Calculated properties

With PBEsol, we obtain for Ni3Ti (I4/mmm) an atomic volume of 11.3 A^3/atom. When Ni3Ti (P63/mmc) is measured, the volume is 11.67 Å³/atom (diffraction).
Calculations on Ag7Ni (Fm-3m) with r²SCAN (remark: doubtful) yield a DOS near EF (about ±0.4 eV) of 0.342 states/eV per atom.
Calculations on the neutral Al vacancy in Al2IrCr (Fm-3m) (32-atom simulation cell) with r²SCAN yield a DOS near EF (about ±0.4 eV) of 0.216 states/eV per atom, a spin polarisation near the Fermi level of 16.21 %, a total spin moment ms of the cell of 25.05 Bohr magnetons and a max. atomic spin moment ms of 3.188 Bohr magnetons.
Calculations on trirutile Ta2ZnO6 with PBEsol yield a reciprocal of the direction-averaged inverse hole effective mass of 1.876 m_e, a Hill shear modulus of 85.23 GPa, a polycrystalline Young's modulus (Hill) of 224.1 GPa, an elastic constant C11 of 252.8 GPa and an elastic constant C12 of 169.1 GPa.
With r2SCAN+rVV10, we obtain for the Ru2YGeSi (100) surface (I4mm) (d_slab = 6.2 Å) a work function φ of 4.46 eV.
With SevenNet-l3i5 (machine-learned potential), we obtain for substitutional Ge on the Sb site in Sn2Sb2Se5 (P-3m1) (site fraction 1/8) (remark: doubtful: it includes the strain energy of another functional's geometry) a substitution energy of 0.08 eV.
Calculations on AgV2O6 (P-1) with PBEsol yield a Hill shear modulus of 25.15 GPa, a polycrystalline Young's modulus (Hill) of 61.54 GPa, a max. atomic spin moment ms of 0.421 Bohr magnetons, a ν_VRH of 0.224, a polycrystalline longitudinal elastic wave velocity vl of 4.094 km/s and a S-wave velocity of the polycrystalline material of 2.443 km/s.
With optB86b-vdW, we obtain for a neutral Si-on-Sn antisite in SnGeSi4 (P-3m1) (36-atom cell) a DOS near EF (about ±0.4 eV) of 0.103 states/eV per atom.
With r2SCAN+D3(BJ), we obtain for a sheet of BiSb5Se6Te3 (Cm) (1 layer) a cleaving energy of 0.32 J/m^2.
With PBEsol, we obtain for the CoPuC2 (010) surface (Amm2) (d_slab = 6.7 Å) (remark: doubtful) a work function φ of 3.99 eV.
With LDA, we obtain for the Cr2Ti2C3 (110) surface (C2/m) (d_slab = 11.3 Å) a DOS near EF (about ±0.2 eV) of 0.690 states/eV per atom.
Calculations on a sheet of In2SSe2 (C2/m) (1 layer) with r2SCAN+rVV10 yield a heat of formation of -0.64 eV atom⁻¹.
Calculations on substitutional Al on the Co site (5-fold site) in Co2YGe2 (Cmme) (site fraction 1/12) with HSE06 yield a DOS near EF (about ±0.4 eV) of 0.377 states/eV per atom.
With PBEsol, we obtain for substitutional Pb on the Ru site in C54 Al2Ru (site fraction 1/8) a substitution energy of 6.04 eV.
With r²SCAN, we obtain for ZnNi2La2 (Immm) an a-axis lattice constant of 4.402 Å, a lattice constant b of 5.480 Å and a unit-cell parameter c of 8.430 Å. When it is measured, a = 4.381, b = 5.459, c = 8.605 Å (single crystal, single-crystal diffraction, on the paper's own axes).
Calculations on Sr2Pd5P2 (P4/mmm) with r²SCAN yield an a-axis lattice constant of 4.264 Å and a unit-cell parameter c of 8.878 Å.
Calculations on a neutral In vacancy (next to 4 P) in In2NP (Pmm2) (24-atom cell, from the pure elements) with HSE06 (remark: doubtful: it includes the strain energy of another functional's geometry) yield a defect formation enthalpy ΔHf of 2.44 eV.
With PBEsol+DMFT, we obtain for substitutional Au on the Pt site (site 1 of 4) in AgPt9V2 (P4/mmm) (site fraction 1/18) a maximum PM-phase persistent d-shell moment of 0.741 Bohr magnetons and a largest unscreened (instantaneous) d-shell local moment of 1.978 Bohr magnetons.
With TM, we obtain for substitutional Pt on the Rh site in RhV7 (Im-3m) (site fraction 1/4) (remark: doubtful: it includes the strain energy of another functional's geometry) a substitution energy of -0.40 eV.
With r²SCAN, we obtain for substitutional Te on the S site (site 2 of 3) in SnZnCu2S3Se (P1) (site fraction 1/12) a calculated max. energy gap near EF of 0.308 eV and a calculated energy gap between occupied and unoccupied states of 0.308 eV.
With r²SCAN, we obtain for the neutral C vacancy (next to 1 Ta, 2 W and 3 Zr) in WTaZr2C4 (P2/m) (32-atom simulation cell) an average outward displacement of the defect's nearest neighbors of 0.116 Å and a maximum host-atom displacement Δr_max of 0.163 Å.
With PBEsol, we obtain for MoWNb2C4 (P3m1) a DOS near EF (about ±0.2 eV) of 0.436 states/eV per atom, a Hill shear modulus of 179.0 GPa, a polycrystalline Young's modulus (Hill) of 455.6 GPa, an elastic constant C11 of 560.5 GPa, an elastic constant C12 of 218.5 GPa and an elastic constant C13 of 161.4 GPa.
With HSE06, we obtain for the (100) surface of BeAg2SnS4 (I-4) (11.3 Å film) an electron affinity (EA) of 3.55 eV.
Calculations on PdPbF6 (R-3m) with WC yield a calculated max. energy gap near EF of 1.381 eV and a calculated energy gap between occupied and unoccupied states of 1.381 eV.
Calculations on BiNi2ZrSc4 (Fmmm) with HISS yield a DOS near EF (about ±0.4 eV) of 0.603 states/eV per atom.
With PBEsol, we obtain for WNb3Hf4C6 (P1) a heat of formation of -0.79 eV atom⁻¹.
Calculations on OsZrAs (P-62m) with HSE06 yield a calculated energy band gap of 0.00 eV. In experiments on it, the band gap is 0 eV (C22 (Fe2P type), a metal, no gap).
With r²SCAN, we obtain for the CrV4Ti (010) surface (C2/m) (d_slab = 8.3 Å) a calculated energy band gap of 0.00 eV.
With r2SCAN+D3(BJ), we obtain for a neutral H interstitial in Sb4Se3 (R-3m) (28-atom cell, Se-rich) a defect formation enthalpy ΔHf of 0.84 eV.
Calculations on the CuYP (11-20) surface (P-6m2) (d_slab = 11.7 Å) with WC (remark: doubtful: it includes the strain energy of another functional's geometry) yield a surface energy γ of 1.64 J/m^2.
Calculations on Pd substituting for Ti (6-fold site) in TiO (P-62m) (1 in 18) with HSE06 yield a substitution energy of 5.80 eV.
With PBEsol, we obtain for Al4InP4As (Imm2) a Hill shear modulus of 40.72 GPa, a polycrystalline Young's modulus (Hill) of 104.4 GPa, a ν_VRH of 0.282, a Vickers hardness (empirical model) of 6.149 GPa and a polycrystalline longitudinal elastic wave velocity vl of 6.467 km/s.